Calculated properties

| formula | space group | case | observed | theory | result |
|---|---|---|---|---|---|
| La2Cu2O5 | Pbam | +2.4% biaxial strain in the (001) plane | unstrained La2Cu2O5 (Pbam): volume = 12.52 Å³/atom (296 K, diffraction) | PBEsol | atomic volume 12 A^3/atom |
| orthorhombic NiFe7 | Pmmm, #47 | - | - | r2SCAN | density of electronic states g(E) within roughly 0.2 eV on either side of the Fermi level 0.546 states/eV per atom; near-EF spin polarization -50.89 %; largest local magnetic moment (spin contribution) 2.998 μ_B |